Computed values

Crystal & Symmetry & Case & Theory & Remark & Average volume per atom [Å^3/atom] & experiment \\
\hline
L12 MnPt$_{3}$ & Pm-3m & under 1.5 GPa & DFT-r2SCAN & - & 15 & MnPt3 (Pm-3m) at ambient pressure: volume = 14.80 Å³/atom (diffraction) \\
BaSrZr2O6 & Amm2 & +0.75% uniaxial strain along [010] & MACE-MPA-0 (machine-learned potential) & - & 15 & - \\
rhombohedral ordered AgTa$_{0.5}$Nb$_{0.5}$O$_{3}$ & R-3 & - & DFT-PBE & - & 12 & - \\
monoclinic Ga$_{2}$AlSb$_{3}$ & Cm & Cm atomic arrangement & DFT-PBEsol & - & 29 & - \\
2H delafossite CuAlO$_{2}$ & - & - & MACE-MPA-0 (machine-learned potential) & - & 10 & volume = 9.99 Å³/atom (diffraction) \\
monoclinic HgMgSnSe$_{2}$S$_{2}$ & C2 & - & DFT-PBEsol & - & 27 & - \\
rhombohedral MgSiN$_{2}$ & R3m & biaxial ε$_{∥}$ = +1.5%, (0001) plane & SCAN & - & 11 & - \\
trigonal GaBNP & P3m1 & under 10 GPa & MACE-MPA-0 (machine-learned potential) & - & 11 & - \\
monoclinic SnGeO$_{3}$ & C2/m & biaxial ε$_{∥}$ = -1.5%, (001) plane & r2SCAN+D3(BJ) & - & 13 & - \\
hexagonal Pd$_{2}$Si & P6$_{3}$/mmc & under 6 GPa & PET-OMat-S (machine-learned potential) & - & 14 & Pd2Si (P-62m) at ambient pressure: volume = 13.94 Å³/atom (diffraction) \\
monoclinic WGeSiO$_{6}$ & P2 & biaxial ε$_{∥}$ = +1%, (001) plane & PET-MAD-S 1.6 (machine-learned potential) & - & 16 & - \\
Pb2SSe & P4/mmm & +1.2% biaxial strain in the (001) plane & PET-MAD-S 1.6 (machine-learned potential) & - & 29 & - \\
Heusler MnRh2Sn & Fm-3m & - & rSCAN & - & 15 & volume = 15.20 Å³/atom (diffraction) \\
hexagonal PdGe & P6$_{3}$/mmc & atoms initially in the NiAs-type arrangement & PET-OMat-S (machine-learned potential) & - & 17 & PdGe (Pnma): volume = 15.75 Å³/atom (diffraction) \\
hexagonal TaMo$_{3}$S$_{8}$ & P-6m2 & - & GFN1-xTB (tight binding) & doubtful: it relaxed to a cell whose proportions differ from the given one's by over 8% & 18 & - \\
antiperovskite Mn$_{3}$GaC & - & - & DFT-PBEsol & - & 11 & volume = 11.83 Å³/atom (diffraction) \\
monoclinic Pt$_{7}$Ni & P2/m & - & MACE-MPA-0 (machine-learned potential) & - & 15 & - \\
orthorhombic ordered NiGe$_{0.5}$Si$_{0.5}$ & Pmc2$_{1}$ & [001] axis strained uniaxially by +2% & DFT-PBE & - & 13 & - \\
trigonal ordered Ge$_{0.5}$Si$_{4.5}$C & P3m1 & biaxial ε$_{∥}$ = +2.25%, (0001) plane & GFN1-xTB (tight binding) & - & 19 & - \\
orthorhombic VW & Cmmm & - & DFT-r2SCAN & - & 15 & - \\
PbHfO3 & Imma & - & DFT-PBE & - & 14 & PbHfO3 (Pbam): volume = 14.12 Å³/atom (diffraction) \\
ScCu2InO4 & C2/m & +2% biaxial strain in the (010) plane & MACE-MPA-0 (machine-learned potential) & - & 14 & - \\
ScInGa2Al2N6 & Cm & - & MACE-MPA-0 (machine-learned potential) & - & 12 & - \\
rhombohedral AgNiAsCl & R3m & biaxial ε$_{∥}$ = -1.5%, (0001) plane & DFT-PBEsol & - & 17 & - \\
monoclinic Rb$_{2}$Mg$_{8}$YLuSb$_{8}$ & C2/m & biaxial ε$_{∥}$ = +2%, (001) plane & DFT-PBEsol & - & 30 & - \\
scheelite CaWO$_{4}$ & - & biaxial ε$_{∥}$ = -2%, (001) plane & DFT-PBE & - & 13 & unstrained CaWO4 (I41/a): volume = 13.04 Å³/atom (298 K, diffraction) \\
cubic Ti & Im-3m & - & revTPSS & - & 17 & volume = 17.68 Å³/atom (298 K, diffraction) \\
Ta3Nb3V2N8 & P3m1 & -1% uniaxial strain along [11-20] & DFT-PBEsol & - & 10 & - \\
MnFePdNi5 & Amm2 & -3% biaxial strain in the (001) plane & DFT-PBE & - & 12 & - \\
MgTiCo6C2 & P4/mmm & +1% uniaxial strain along [100] & DFT-r2SCAN & - & 10 & - \\
monoclinic SnGe$_{2}$SeTe$_{2}$ & Cm & - & DFT-PBE & - & 28 & - \\
β-BaCu$_{2}$S$_{2}$ & - & [100] axis strained uniaxially by -2% & DFT-PBEsol & - & 18 & unstrained BaCu2S2 (Pnma): volume = 19.51 Å³/atom (diffraction) \\